DFT results

monoclinic Tl2Hg3Se4 in C2/c by OFR2 -> cell volume per atom 28 Å3/atom; vs measured: volume = 27.26 Å³/atom (293 K, diffraction)
alpha-GaTe by PBE+D3 -> cell volume per atom 30 Å3/atom; vs measured: volume = 29.94 Å³/atom (diffraction)
β-GaS in P63/mmc by r2SCAN-L -> cell volume per atom 23 Å3/atom; vs measured: volume = 21.57 Å³/atom (diffraction)
calciotantite (CaTa4O11) by vdW-DF-cx -> cell volume per atom 13 Å3/atom; vs measured: volume = 12.81 Å³/atom (diffraction)
α-Ti in P63/mmc by r2SCAN+D4 -> cell volume per atom 17 Å3/atom; vs measured: volume = 17.66 Å³/atom (diffraction)
orthorhombic RbPSe6 in Pca2_1 by DFT-HSE06 -> cell volume per atom 32 Å3/atom; vs measured: volume = 28.92 Å³/atom (293 K, diffraction)
orthorhombic LaPt in Cmcm by revPBE+D3 -> cell volume per atom 24 Å3/atom
farringtonite Mg3(PO4)2 in P21/c by vdW-DF2 -> cell volume per atom 13 Å3/atom; vs measured: volume = 12.18 Å³/atom (diffraction)
C40 VSi2 in P6422 by B3LYP -> cell volume per atom 13 Å3/atom; vs measured: volume = 12.82 Å³/atom (diffraction)
AlB2-type LuB2 in P6/mmm by DFT (LDA) -> cell volume per atom 11 Å3/atom; vs measured: volume = 11.26 Å³/atom (diffraction)
monoclinic Ti3O5(OH)2 in C2/m by PBE0 -> cell volume per atom 12 Å3/atom; vs measured: volume = 11.31 Å³/atom (300 K, diffraction)
melilite-type Ca2ZnSi2O7 by r2SCAN0 -> cell volume per atom 13 Å3/atom; vs measured: volume = 12.80 Å³/atom (diffraction)